First-principles data

At the GGA-PBE level, MgHg3Zn2S6 (space group P3m1) (-2.25% uniaxial strain along [0001], other dimensions held) shows a computed lowest direct band-gap energy E_dir of 0.391 eV.

According to GGA-PBE, Al₂GaP₂As (space group P3m1) (-1.5% isotropic strain within the (101̄0) plane) has a computed lowest direct band-gap energy E_dir of 1.539 eV.

According to r2SCAN meta-GGA, PtS (space group P42/mmc) (+2% biaxial strain in the (001) plane, other dimensions held) has a computed lowest direct band-gap energy E_dir of 0.730 eV. Measurements on unstrained PtS (P42/mmc) find an optical gap of 0.8 eV (298 K).

At the HSE06@PBE level, ordered Sn₀.₅Ge₀.₅Se₂ (space group I4̄) ((001)-plane biaxial strain: +1.5%, cell clamped out of plane) shows a computed lowest direct band-gap energy E_dir of 2.231 eV.

According to DFT-LDA, Al₂O₃ (space group P3₁21) has a computed lowest direct band-gap energy E_dir of 3.629 eV. Measurements on Al2O3 (α, R-3c) find a band gap of 8.8 eV (300 K).

According to rev-vdW-DF2, ordered Sn₀.₅Ge₀.₅O (space group P4/nmm) ((001)-plane biaxial strain: +4.5%, cell clamped out of plane) has a computed lowest direct band-gap energy E_dir of 1.745 eV.

According to HSE06@PBE, a freestanding sheet of HfSTe (+2.25% equibiaxial in-plane strain) has a computed lowest direct band-gap energy E_dir of 1.609 eV.

At the r2SCAN meta-GGA level, ZrSi4C5 (space group R3m) shows a computed lowest direct band-gap energy E_dir of 1.298 eV.

At the GGA-PBEsol level, Sr2H2ClBr (space group P4mm) (at 8 GPa) shows a computed lowest direct band-gap energy E_dir of 3.074 eV.

At the GW (G0W0 from PBE) level, α-LiGaO₂ (-1.5% axial strain in the [0001] direction) shows a computed lowest direct band-gap energy E_dir of 6.291 eV. When unstrained LiGaO2 (orthorhombic, Pna21) is measured, the band gap is 5.6 eV.

According to GLLB-SC, CdInGaSe4 (space group I-4) (-1.5% biaxial strain in the (110) plane) has a computed lowest direct band-gap energy E_dir of 2.144 eV.

At the HSE06@PBE level, HfC (space group P3m1) shows a computed lowest direct band-gap energy E_dir of 1.393 eV.

At the GW (G0W0 from PBE) level, ordered Hf₀.₅Zr₀.₅O₂ (space group P4̄m2) shows a computed lowest direct band-gap energy E_dir of 5.956 eV.

According to r2SCAN meta-GGA, ZnI₂O₆ (space group P2₁) ((001)-plane biaxial strain: +1.5%, cell clamped out of plane) has a computed lowest direct band-gap energy E_dir of 3.785 eV.

According to HSE06@PBE, ordered Cd₀.₇₅Zn₀.₂₅S (space group Cm) (+2.4% axial strain in the [100] direction) has a computed lowest direct band-gap energy E_dir of 2.138 eV.

At the GW (G0W0 from PBE) level, WSSe (space group P-3m1) (remark: doubtful) shows a computed lowest direct band-gap energy E_dir of 2.206 eV. In experiments on WSSe (alloy, P63/mmc), the optical gap is 1.77 eV (1 layer, micro-photoluminescence peak).

At the WC level, a freestanding sheet of MoS₂ shows a computed lowest direct band-gap energy E_dir of 1.769 eV.

At the mBJ level, LaYO3 (space group P3m1) shows a computed lowest direct band-gap energy E_dir of 5.040 eV.

At the GGA-PBEsol level, Mg4Ta2Se9 (space group P-3c1) shows a computed lowest direct band-gap energy E_dir of 0.437 eV.

According to HSE06@PBE, MgCdZn₂Se₄ (space group Cm) has a computed lowest direct band-gap energy E_dir of 2.235 eV.

At the r2SCAN+SOC level, ordered Hf₀.₇₅Zr₀.₂₅O₂ (space group P4̄m2) shows a computed lowest direct band-gap energy E_dir of 4.950 eV.

At the HSE06@PBE level, ordered Ga₀.₅Al₀.₅N (space group P3m1) (-2.4% isotropic strain within the (0001) plane) shows a computed lowest direct band-gap energy E_dir of 3.943 eV.

According to HSE06@PBE, GaAlO₃ (space group R3̄) has a computed lowest direct band-gap energy E_dir of 5.554 eV. When GaAlO3 (alloy, R-3c) is measured, the band gap is 6.45 eV (film, XPS energy-loss onset).

According to GGA-PBE, Ga2AlAs3 (space group P3m1) (-2.25% biaxial strain in the (0001) plane) has a computed lowest direct band-gap energy E_dir of 0.901 eV.

According to r2SCAN+D4, S (space group P3₁21) (+2.25% isotropic strain within the (0001) plane) has a computed lowest direct band-gap energy E_dir of 2.704 eV.

According to GGA-PBE, Cs₂SnGeI₆ (space group P4/m) has a computed lowest direct band-gap energy E_dir of 0.209 eV. As measured, Cs2SnGeI6 (alloy, R3m) has a band gap of 1.5 eV (film, optical absorption).

At the GGA-PBE level, BaTiV₂O₈ (space group I4̄m2) (pressure: 6 GPa) shows a computed lowest direct band-gap energy E_dir of 1.699 eV.

At the PBE0 level, tetragonal BaTiO₃ (+0.5% isotropic strain within the (100) plane) shows a computed lowest direct band-gap energy E_dir of 4.543 eV. Experimentally, unstrained BaTiO3 (tetragonal, P4mm) has a smallest direct gap of 3.05 eV (single crystal, 298 K, from k^2 extrapolation, optical absorption edge).

According to r2SCAN meta-GGA, a freestanding sheet of ordered Sb₂Se₁.₅Te₁.₅ (+4.5% equibiaxial in-plane strain) has a computed lowest direct band-gap energy E_dir of 1.036 eV.

At the HSE06 hybrid DFT level, ordered Sn₀.₅Si₀.₅O₂ (space group I4₁/amd) shows a computed lowest direct band-gap energy E_dir of 4.136 eV.

At the PBE0 level, matlockite (PbFCl) (space group P4/nmm) shows a computed lowest direct band-gap energy E_dir of 5.283 eV. In the lab, it shows a band gap of 5.2 eV (single crystal, reflection spectroscopy).

According to HSE06@PBE, Mg4SnZnO6 (space group P2/m) has a computed lowest direct band-gap energy E_dir of 1.934 eV.